Simulation summary

At the DFT (r2SCAN) level, tetragonal Zr2CP (P4/mmm, No. 123) shows a bulk modulus of 174 GPa.
According to DFT-PBEsol, tetragonal Ag2Pt5Cu (I4/mmm, No. 139) has a bulk modulus of 225 GPa.
At the PET-OMAD-S (machine-learned potential) level, hexagonal WB4 (tungsten tetraboride) (P6_3/mmc, No. 194) shows a bulk modulus of 270 GPa. When WB4 (hexagonal hP10, P63/mmc) is measured, the bulk modulus is 262.5 GPa (single crystal, 295 K, single-crystal X-ray diffraction under pressure to 54 GPa).
At the DFT-PBEsol level, tetragonal Re2CoZn (P4mm, No. 99) shows a bulk modulus of 247 GPa.
At the MACE-MPA-0 (machine-learned potential) level, tetragonal Ta7Pt (I4/mmm, No. 139) shows a bulk modulus of 242 GPa.
According to DFT-PBEsol, Al3Ga5C2O8 (P1) has a bulk modulus of 118 GPa.
According to DFT-PBEsol, orthorhombic Li2TiSe3 (Imm2, No. 44) has a bulk modulus of 29 GPa.
According to DFT-PBEsol, tetragonal Ta2NbPt (P4/mmm, No. 123) has a bulk modulus of 235 GPa.